{"formula": "Si₅C₃", "sg": "R3m, rhombohedral", "case": "at 2 GPa", "xc": "DFT-PBEsol", "volume [Å³/atom]": 11}
{"formula": "Al₂Ga₂GeO₈", "sg": "C2/m, monoclinic", "xc": "r2SCAN+rVV10", "conduction-band effective mass [m_0]": 0.35}
{"formula": "K₂SeBr₆ (potassium hexabromoselenate)", "sg": "Fm3̄m, cubic", "case": "at 1 GPa", "xc": "MACE-MPA-0 (machine-learned potential)", "volume [Å³/atom]": 32, "measured": "K2SeBr6 (Fm-3m) at ambient pressure: volume 30.91 Å³/atom (diffraction)"}
{"formula": "BiCr₂Ba₅O₁₀", "sg": "I4/mmm, tetragonal", "xc": "PBE+U", "volume [Å³/atom]": 16}